DFT results

When K2SnI6 (P21/c) is calculated with PBEsol, the calculated lowest direct bandgap is 0.868 eV. When Mg2Hg6S5Se3 (P3m1) is calculated with PBEsol, the volume is 26.0 Å^3/atom. When BaBiO3 (Pm-3m) (at 4 GPa) is calculated with LDA, the volume is 15.6 Å^3/atom. When BaBiO3 (C2/m) at ambient pressure is measured, the volume is 16.42 Å³/atom (diffraction). We ran HSE06 on AgTlVF6 (F-43m) (remark: doubtful: the cells may be in different spin or electronic states, so their differences needn't come from the stated change) and found that its calculated band-gap energy is 0.00 eV. When Hg6ZnCd5Se4Te8 (Fmm2) is calculated with PBEsol+D3(BJ) (remark: doubtful: it includes the strain energy of another functional's geometry), the formation energy per atom is -0.18 eV atom⁻¹. We ran PBEsol on Zr4PSe5 (C2/m) and found that its lowest optical phonon frequency at Γ (imaginary shown as negative) is 65.16 cm-1. We ran OFR2 on TiV2N (P4/nmm) and found that its formation energy per atom is -1.02 eV atom⁻¹. When TaW5Re (Fmm2) is calculated with r2SCAN, the ρ_calc is 19.08 g/cm3, the ⟨dNN⟩ is 2.722 Å, the length of lattice vector a is 3.166 Å, the b-axis length is 4.503 Å, the cell parameter along the c axis is 31.41 Å and the mean bond length between the Re site and its 8 nearest neighbours is 2.729 Å. When Ga4AlP5 (R3m) (+2.4% (0001) biaxial strain) is calculated with PET-OMAD-S+D3(BJ) (machine-learned potential), the strain energy Es is 12.60 meV per atom and the half-trace of the in-plane stress tensor (compression negative) is 4.133 GPa. When Ti4InAs3 (P63/mmc) is calculated with r2SCAN, the length of lattice vector a is 3.595 Å, the cell parameter along the c axis is 26.24 Å, the ρ_calc is 6.006 g/cm3, the ⟨dNN⟩ is 2.581 Å, the shortest In nearest-neighbour distance is 2.964 Å and the maximum first-shell bond length around indium is 2.964 Å. When CrNi2Al (Fm-3m) is calculated with LDA (VWN), the magnetic moment is 0.77 Bohr magnetons per atom. We ran r²SCAN+D3(BJ) on CaS2C2O6F6 (R-3) (ε_biax = +2.4% in the (0001) plane, all other strains zero) (remark: doubtful: the pseudopotential, basis or grid may have caused an error) and found that its strain energy Es is -0.879 meV per atom and its half-trace of the in-plane stress tensor (compression negative) is 0.302 GPa. When Al2AsSb (Aem2) is calculated with MACE-MPA-0 (machine-learned potential), the lowest optical phonon frequency at Γ (imaginary shown as negative) is 59.91 cm-1. We ran PBEsol on Ga4AsSb3 (I-42m) and found that its C44 is 41.44 GPa, its isotropic Poisson ratio (VRH) is 0.256, its Vickers hardness HV from an empirical formula is 4.943 GPa, its isotropic aggregate VP is 4.257 km/s, its S-wave velocity of the polycrystalline material is 2.437 km/s and its Debye temperature from elastic constants is 268.4 K. We ran LAK on MoPt2Se5Te (Cm) and found that its calculated band-gap energy is 0.27 eV. We ran PET-MAD-S 1.6 (machine-learned potential) on Ba2Hg2AsSbF2 (P4mm) (remark: doubtful: the cell is unstable against strain in DFT) and found that its C44 is 20.12 GPa, its isotropic Poisson ratio (VRH) is 0.316, its isotropic aggregate VP is 2.842 km/s, its S-wave velocity of the polycrystalline material is 1.473 km/s and its Debye temperature from elastic constants is 168.1 K. When WSeTe (P1) is calculated with r²SCAN+D3(BJ), the volume is 24.0 Å^3/atom. We ran r2SCAN on HfGeO4 (P21/c) and found that its directionally averaged hole effective mass (harmonic mean) is 1.817 m_e. We ran Stillinger-Weber (force field) on Cd4Hg2SeTe5 (Cm) (remark: without LO-TO splitting) and found that its maximum zone-center phonon frequency (no LO-TO splitting) is 228 cm-1. We ran r²SCAN+rVV10 on CrTiBr5 (Immm) and found that its calculated band-gap energy is 0.00 eV. When SnSiO4 (Cc) (sheared by +1.5% between the [001] and [010] axes) is calculated with r2SCAN, the strain energy Es is 0.048 meV per atom and the shear stress τ is 0.089 GPa. We ran r²SCAN+SOC on Hf3Zr3VBi2 (P-62m) and found that its volume is 22.3 Å^3/atom. When C10H20MgO12 (P-1) (P = 1 GPa) is calculated with PET-OMat-S+D3(BJ) (machine-learned potential), the volume is 8.2 Å^3/atom. In experiments on C10H20MgO12 (P-1) at ambient pressure, the volume is 8.84 Å³/atom (296 K, diffraction). We ran PBEsol on Zn3SiGe2C3S3 (P31m) (P31m order with 67% unlike pairs) and found that its volume is 14.6 Å^3/atom. We ran LDA on Ge2SnSSe2 (C2) (C2 order with 56% unlike pairs) and found that its volume is 22.1 Å^3/atom. We ran LDA on MoCo4Pt (F-43m) (+3% biaxial strain in the (001) plane) and found that its calculated band-gap energy is 0.00 eV. We ran PET-OMat-S (machine-learned potential) on TaNb4Mo5 (P4/mmm) and found that its formation energy per atom is -0.11 eV atom⁻¹. When WTaMoCo5 (Cm) (cell parameters taken from WTaMoRu5) is calculated with vdW-DF-C09, the calculated band-gap energy is 0.00 eV. When Nb2Os3Sn2 (R3m) is calculated with PET-OMat-S (machine-learned potential), the C44 is 78.81 GPa, the isotropic Poisson ratio (VRH) is 0.323, the isotropic aggregate VP is 4.946 km/s, the S-wave velocity of the polycrystalline material is 2.529 km/s and the Debye temperature from elastic constants is 320.6 K. When C6H11NO5 (P1) is calculated with r²SCAN+D3(BJ), the volume is 7.9 Å^3/atom. Experiment gives C6H11NO5 (P1) a volume of 8.15 Å³/atom (150 K, diffraction). When Ru7Rh2Ni (P3m1) is calculated with PBEsol, the near-Fermi-level density of states (DOS, window half-width ≈ 0.2 eV) is 0.969 states/eV per atom. We ran SCAN on ScGeSbS4 (R3m) (remark: doubtful: it includes the strain energy of another functional's geometry) and found that its formation energy per atom is -0.89 eV atom⁻¹.